First-principles data

Crystal	Symmetry	System	Method	Calculated bandgap [eV]	experiment
Li4PbP2	#65	at the lattice parameters of CaLi4P2	r2SCAN+D3(BJ)	0.00	-
Zr3TiS4Se4	#156	at the lattice parameters of TiW3S4Se4	HSE06+D3(BJ)	0.00	-
PbLa2I2	#166	-	M05-2X	2.75	-
HfAl2F8	C2/m	-2% biaxial strain in the (010) plane	GLLB-SC	4.92	-
Ag4Co2NbTa	#115	-	PBEsol	0.00	-
AgSrGe3	#107	-	r²SCAN	0.00	-
TaSi2	#12	-	r²SCAN	0.00	TaSi2 (P6422): band gap = 0 eV (a metal, no gap)
Be4RbAs3	#123	at the lattice parameters of CsBe4As3	HSE06	1.11	-